crystal; symmetry; system; theory; remark; result; lab value
MoN; #194; biaxially strained by -1.5% in the (112̄0) plane; PBEsol; -; V/N 9.6 Å^3/atom; unstrained MoN (P63mc): volume = 10.01 Å³/atom (diffraction)
InYAl₂N₄; #156; biaxially strained by +3% in the (0001) plane; AK13; -; calculated minimum direct band gap 2.216 eV; -
Sr₃Pb₅O₈; #8; -; MACE-MPA-0 (machine-learned potential); -; V/N 18.9 Å^3/atom; -
Zn₂SSe; #8; -0.5% [100] uniaxial strain; PBEsol; -; V/N 20.8 Å^3/atom; -
HfPtO4; Cmmm; -; PBEsol; doubtful; hole effective mass mh* harmonically averaged over directions 1.123 mₑ; -
InSc₇N₈; #166; -; SevenNet-0 (machine-learned potential); -; ΔHf -1.68 eV/atom; -
NaAgCdSeS; #156; uniaxially strained by +3% along [11̄00], zero transverse strain; r2SCAN; -; "E_strain 4.030 meV atom⁻¹; stress along the uniaxial loading direction (positive for tension) 2.005 GPa"; -
CS₂; #60; -; PBEsol; doubtful: it includes the strain energy of another functional's geometry; ΔHf 0.37 eV/atom; -